DFT results

LDA predicts that RuHCl₆ (C2/m, No. 12) (at 2 GPa) has a net magnetic moment μ of 0.00 μB/atom.
v2-sregTM gives ZnPd₃Fe₂ (P4/mmm, No. 123) a net magnetic moment μ of 1.13 μB/atom.
WC predicts that VMnIrPt (Pmmm) (remark: doubtful) has a net magnetic moment μ of 0.33 μB/atom.
PBEsol gives V₃TaCN₃ (P4mm, No. 99) (with the lattice vectors of TaNb₃CN₃) a net magnetic moment μ of 0.15 μB/atom.
LDA (VWN) predicts that titanium monophosphide (P6̄m2, No. 187) has a net magnetic moment μ of 0.16 μB/atom.
mBEEF predicts that Mn₂NiCo (P4/mmm, No. 123) has a net magnetic moment μ of 2.30 μB/atom.
LDA predicts that TiAgF6 (P-1) has a net magnetic moment μ of 0.12 μB/atom.
OFR2 predicts that Au₅PtCr₂ (I4/mmm, No. 139) has a net magnetic moment μ of 1.11 μB/atom.
r2SCAN+D3(BJ) gives VTiZrS₆ (Cm, No. 8) (with the lattice vectors of ZrTiSnS₆) a net magnetic moment μ of 0.11 μB/atom.
mTASK gives GaMnInF₆ (P312, No. 149) ((0001) in-plane biaxial strain of -1.5%) a net magnetic moment μ of 0.56 μB/atom.
r2SCAN gives L12 MnNi3 (Pm-3m) (-1% uniaxial strain along [001]) a net magnetic moment μ of 1.39 μB/atom. Experimentally, unstrained MnNi3 (Cu3Au type, Pm-3m) has a saturation moment per atom of 1.1 μB (0 K, ordered).
r2SCANh gives ScSbNi2O6 (R3) (-1% biaxial strain in the (11-20) plane) (remark: not the ground state) a net magnetic moment μ of 0.40 μB/atom.
LAK predicts that FeTiO₃ (Amm2, No. 38) has a net magnetic moment μ of 0.80 μB/atom.
r2SCAN gives lanthanum chromate(V) (I4₁/a, No. 88) a net magnetic moment μ of 0.17 μB/atom.
PBEsol predicts that Heusler-type trimanganese silicide (uniaxial strain ∥ [001]: -1.2%) (remark: doubtful) has a net magnetic moment μ of 0.27 μB/atom.
r2SCAN predicts that Heusler GaCo₂Fe (uniaxial strain ∥ [111]: -0.75%) has a net magnetic moment μ of 1.29 μB/atom. Experiment gives unstrained GaCo2Fe (Fm-3m) a saturation moment per atom of 1.292 μB.
r2SCAN gives MnBaGe (P4/nmm, No. 129) (-3% biaxial strain parallel to (100), zero out-of-plane strain) a net magnetic moment μ of 1.34 μB/atom.
r2SCAN predicts that ZnCo₂Nb (Fm3̄m, No. 225) ((001) in-plane biaxial strain of +2.4%) has a net magnetic moment μ of 0.27 μB/atom.
AM05 gives AlCrBi₂O₆ (R3, No. 146) a net magnetic moment μ of 0.30 μB/atom.
r2SCAN gives ErSeF (P4/nmm, No. 129) a net magnetic moment μ of 0.98 μB/atom.
r2SCAN predicts that Ir₃CoW₂ (R3̄m, No. 166) (with the lattice vectors of Nb₂CoIr₃) has a net magnetic moment μ of 0.42 μB/atom.
HSE06 gives SrCuO6I (P312) (+1.5% uniaxial strain along [1-100], other dimensions held) (remark: doubtful: two programs disagree under PBEsol) a net magnetic moment μ of 0.22 μB/atom.
PBEsol predicts that Ir₃Mn (P4/mmm, No. 123) (+2.25% biaxial strain parallel to (110), zero out-of-plane strain) (remark: not the ground state) has a net magnetic moment μ of 0.00 μB/atom.
optB88-vdW gives SnMnS₄ (P2/m, No. 10) (+4.5% [010]/[001] shear strain) a net magnetic moment μ of 0.49 μB/atom.